L12 TiAl3 (Pm-3m)
functional: SevenNet-l3i5 (machine-learned potential)
remark: without LO-TO splitting
highest phonon wavenumber at q = 0 (without LO–TO splitting): 308 cm⁻¹

ordered In0.5Al0.5Bi (I-42d), in the unit cell of InGaBi2
functional: r2SCAN
remark: without LO-TO splitting
highest phonon wavenumber at q = 0 (without LO–TO splitting): 284 cm⁻¹

platinum gallium phosphide Pt5GaP (P4/mmm)
functional: HSE06
remark: without LO-TO splitting
highest phonon wavenumber at q = 0 (without LO–TO splitting): 356 cm⁻¹

CsRbHCl (R3m)
functional: r2SCAN
remark: without LO-TO splitting
highest phonon wavenumber at q = 0 (without LO–TO splitting): 557 cm⁻¹

AlInGaBAs4 (Pm), under an applied pressure of 3 GPa
functional: PBEsol
remark: without LO-TO splitting
highest phonon wavenumber at q = 0 (without LO–TO splitting): 594 cm⁻¹

TaTiC (Cm)
functional: PET-OMat-S (machine-learned potential)
remark: without LO-TO splitting
highest phonon wavenumber at q = 0 (without LO–TO splitting): 699 cm⁻¹

lithium lanthanum gallium oxide Li2LaGaO4 (I-42m)
functional: MACE-MPA-0 (machine-learned potential)
remark: without LO-TO splitting
highest phonon wavenumber at q = 0 (without LO–TO splitting): 588 cm⁻¹

calcium ruthenium nickel oxide CaRuNiO6 (P312)
functional: MACE-MPA-0 (machine-learned potential)
remark: without LO-TO splitting
highest phonon wavenumber at q = 0 (without LO–TO splitting): 637 cm⁻¹

francium zinc phosphide Fr4ZnP2 (R-3m)
functional: PET-MAD-S 1.6+D3(BJ) (machine-learned potential)
remark: without LO-TO splitting
highest phonon wavenumber at q = 0 (without LO–TO splitting): 413 cm⁻¹

intermetallic Ru2CuAl3 (Cmmm)
functional: r2SCAN
remark: without LO-TO splitting
highest phonon wavenumber at q = 0 (without LO–TO splitting): 393 cm⁻¹

strontium magnesium tungstate (Sr2MgWO6) (P-1)
functional: PET-OMAD-S (machine-learned potential)
remark: without LO-TO splitting
highest phonon wavenumber at q = 0 (without LO–TO splitting): 837 cm⁻¹
measured: Sr2MgWO6 (I4/m): highest zone-centre phonon 857 cm⁻¹ (powder, Raman)

Ba2TcH7 (Cm), +2.25% shear strain between [001] and [010]
functional: PBEsol
remark: without LO-TO splitting
highest phonon wavenumber at q = 0 (without LO–TO splitting): 1939 cm⁻¹

yttrium indium selenide YInSe3 (R3m)
functional: MACE-MPA-0+D3(BJ) (machine-learned potential)
remark: without LO-TO splitting
highest phonon wavenumber at q = 0 (without LO–TO splitting): 245 cm⁻¹

LaY2NC2 (P-3m1), +2% (0001) biaxial strain, out-of-plane dimension fixed
functional: r2SCAN
remark: without LO-TO splitting
highest phonon wavenumber at q = 0 (without LO–TO splitting): 451 cm⁻¹

ordered LaW2Si0.5Ge1.5C (I4mm), +1.6% strain along [110], no Poisson relaxation
functional: PBEsol
remark: without LO-TO splitting
highest phonon wavenumber at q = 0 (without LO–TO splitting): 742 cm⁻¹

FeNi2Te4 (C2/m)
functional: PET-OMat-S (machine-learned potential)
remark: without LO-TO splitting
highest phonon wavenumber at q = 0 (without LO–TO splitting): 197 cm⁻¹